Calculated properties

formula  symmetry  case  measured  theory  remark  result
Ge3Si3C2  P3m1  neutral Si vacancy (site 1 of 3), 32-atom cell, from the pure elements  -  r²SCAN  -  E_f 2.35 eV
AuKS  Cmcm  neutral S vacancy (VS), 24-atom supercell, elemental reference states  -  PBEsol  -  E_f 2.28 eV
LiYS2  R-3m  (11-20) surface, 3.9 Å film  -  PBEsol  -  ionization energy 5.67 eV
molybdic oxide  -  P-for-O substitution (PO) (site 1 of 3) in a sheet, 4.17% P doping  -  LDA  -  calculated gap between the highest occupied and lowest unoccupied levels 0.156 eV
ordered GaSe0.75S0.25  -  ultrathin sheet  -  PBE+D4  doubtful  ionization energy 5.85 eV
CSiSn2  P3m1  (11-20) slab, film 7.8 angstroms in thickness  -  SevenNet-l3i5 (machine-learned potential)  -  surface energy γ 0.60 J m⁻²
wurtzite zinc(II) selenide  P6_3mc  (10-10) slab, film 10.3 angstroms in thickness  ZnSe (F-43m): electron affinity = 4.09 eV (approximate value)  PBEsol  -  EA 3.96 eV
ordered Hg0.5Zn0.5O  P3m1  (11-20) slab, film 6.8 angstroms in thickness  -  PBE0+D3(BJ)  -  calculated minimum direct band gap 3.078 eV
C3NbTaV  Imm2  -  -  LDA  -  density of states N(E) averaged over approximately EF ± 0.2 eV 0.437 states/eV per atom
CdCl2  R-3m  sheet, 2 layers  bulk CdCl2 (R-3m): band gap = 6.4 eV (single crystal, near-normal-incidence reflectance)  HSE06  -  calculated energy band gap 5.22 eV
As5Ga2In4P  Cm  -  -  MACE-MPA-0 (machine-learned potential)  -  isotropic shear modulus μ (Hill approximation) 24.83 GPa; Young's modulus (Voigt–Reuss–Hill average) 65.06 GPa; highest Gamma-point phonon wavenumber of the calculated cell 306.8 cm^-1; alloy formation enthalpy from the Imm2 parent compounds In2GaP3 and In2GaAs3 -0.165 meV atom⁻¹; Poisson's ratio (Hill) 0.310; hardness (Vickers, empirical estimate) 3.749 GPa
ordered Sn0.125Ge0.875  Pmm2  As-for-Sn substitution (AsSn), 1/4 substitution  -  LDA  doubtful  substitution energy E_sub 0.22 eV
AsGaIn4Sb4  Imm2  -  -  r²SCAN  -  volumetric mass density 5.571 g/cm³; avg. NN distance rNN 2.709 Å; a-axis length 4.515 Å; lattice constant b 22.67 Å; c-axis lattice parameter 6.355 Å; average distance between As and its 4 nearest neighbours 2.634 Å
AlO4ScZn  R3m  (11-20) slab, film 4.8 angstroms in thickness  -  r²SCAN  -  calculated energy band gap 3.43 eV
BrClTi  P4/nmm  (100) slab, film 9.2 angstroms in thickness  -  PBEsol  doubtful: the cells may differ in a second way, such as a distortion that only some of them made, so their differences needn't come from the stated change  EA 3.58 eV
HfO6Sr2Ti  I4/m  Pb-for-Sr substitution (PbSr), 1/6 substitution  -  PBE  -  a-axis length 5.678 Å; c-axis lattice parameter 8.140 Å; average distance from the dopant site to its 12 nearest neighbors 2.876 Å; relative change in mean atomic volume 0.327 %